## Cs2NaBi (P63/mmc)
B3LYP results
theoretical band gap: 0.97 eV

## orthorhombic Tl2Ni3Se4 (Fmmm), shear strain of +2.4% between the [010] and [100] directions
optB88-vdW results
theoretical band gap: 0.00 eV

## cubic In2MnZnF6 (Fm-3m), -3% strain along the [110] axis, no transverse cell relaxation
r²SCAN results
theoretical band gap: 2.34 eV

## trigonal In2Ga3Al3N8 (P3m1)
r²SCAN results
theoretical band gap: 1.38 eV

## monoclinic Mo4Mn5CrCo2 (C2/m)
mBEEF results
theoretical band gap: 0.00 eV

## KInF3 (R3)
evGW0@r2SCAN results
theoretical band gap: 6.53 eV

## tetragonal Ir5Ni3 (I-4m2), -2.4% isotropic strain within the (001) plane
HSE06 results
theoretical band gap: 0.00 eV

## tetragonal Ge3SnSe2Te2 (P4mm), uniaxial [110] strain of -0.8%
r²SCAN results
theoretical band gap: 0.40 eV

## Ag2AlH5 (P4/mmm)
r2SCAN+SOC results
remark: doubtful: so small a gap may close between the k-points
theoretical band gap: 0.02 eV

## hexagonal PuGa2 (P6/mmm), +1.5% isotropic strain within the (11-20) plane
WC results
theoretical band gap: 0.00 eV

## S2As2O9 (P21/c), at 0.5 GPa
optB88-vdW results
theoretical band gap: 4.23 eV

## tetragonal MgMnSe2 (P-4m2), under 6 GPa pressure
TPSSh results
theoretical band gap: 1.64 eV

## tetragonal Cs2CrClBr5 (I4mm), alternating spin-up and spin-down (001) planes
PBEsol results
theoretical band gap: 0.00 eV

## CdBr2, atomically thin sheet, uniaxial strain of +1% in the sheet plane, transverse to the shortest primitive vector
PBEsol results
theoretical band gap: 3.30 eV

## SnS2 (R-3m)
HSE06+D3(BJ) results
theoretical band gap: 2.28 eV
experiment: SnS2 (hexagonal, P-3m1): band gap 2.22 eV (300 K)

## orthorhombic AuIn2 (Pnma), +1.6% isotropic strain within the (100) plane
r²SCAN results
theoretical band gap: 0.00 eV
experiment: unstrained AuIn2 (Fm-3m): band gap 0 eV (a metal, no gap)